Simulation summary

Al3BS6 [Pmn21], (110) surface
functional: r²SCAN
surface energy σ: 0.30 J/m^2

BaW6O12 [R-3, no. 148]
functional: r²SCAN
shear modulus of elasticity: 79 GPa
Young modulus: 195 GPa

LiCuO [I4/mmm]
functional: r²SCAN
V/N: 11.2 Å³/atom
experimental value: volume = 11.50 Å³/atom (diffraction)

SrCa4SnSi2O8I4 [P1, no. 1]
functional: r²SCAN
theoretical E_g: 4.15 eV

LaAuSn [F-43m, no. 216]
functional: r²SCAN
bulk modulus B: 75 GPa

LiSrGaAl2N4 [P42/m, no. 84]
functional: r2SCAN+rVV10
shear modulus of elasticity: 90 GPa
Young modulus: 221 GPa

Sr3Mg2CdZn3Sb6 [P3m1, no. 156], (11-20) surface
functional: r²SCAN
surface energy σ: 0.54 J/m^2

mercury(II) cyanamide [P21/c, no. 14]
functional: HSE06
theoretical E_g: 3.25 eV

Li6SrCa6 [Immm, no. 71]
functional: r2SCAN with the coupling to phonons
electronic heat capacity coefficient γ_el (r2SCAN functional): 27.16 mJ/(mol K²)

scandium(III) telluride [C2/m, no. 12]
functional: r2SCAN with spin-orbit coupling
signed inversion gap at the r2SCAN level (positive if normal, negative if inverted): -0.76 eV

HgInAlSe4 [I-4]
functional: derived from AMSET without the carriers' screening of phonons (r2SCAN's bands fitted to HSE06's, with spin-orbit coupling), and from the phonons' Boltzmann equation (r2SCAN+rVV10)
maximum p-type thermoelectric figure of merit at 600 K (κ_L scaled from 300 K): 0.21

Pb2TiVO6 [Ima2, no. 46], (1 3 0) surface
functional: r2SCAN+U
surface energy σ: 0.77 J/m^2

Cs2HgTiO4 [P21/m]
functional: r2SCAN+U
total magnetic moment per atom: 0.00 μB/atom

RbKNaAlH2F4 [P42/mmc, no. 131], (1 0 1) surface
functional: r²SCAN
surface energy σ: 0.51 J/m^2

Cs4Zn7Ga3Sb13 [R3c, no. 161], temperature: 300
functional: r²SCAN
max. principal κ_L (300 K, BTE, r2SCAN): 1.25 W m⁻¹ K⁻¹
isotope-pure κ_ph at T = 300 K, averaged over directions (BTE, r2SCAN): 1.25 W m⁻¹ K⁻¹
4-phonon to total scattering rate ratio for heat-carrying modes (phonon BTE, r2SCAN, 300 K): 9.5 %
thermal-conductivity-weighted median phonon mean free path at 300 K from r2SCAN BTE calculations: 63.4 nm
aa component of the lattice thermal conductivity tensor at 300 K (BTE with r2SCAN force constants): 1.25 W m⁻¹ K⁻¹
lattice thermal conductivity along the b axis at 300 K (BTE, r2SCAN): 1.25 W m⁻¹ K⁻¹

Sc3AsSeS [P3m1, no. 156]
functional: r2SCAN+rVV10
a* minus b* in the CIE L*a*b* colour space: 3.0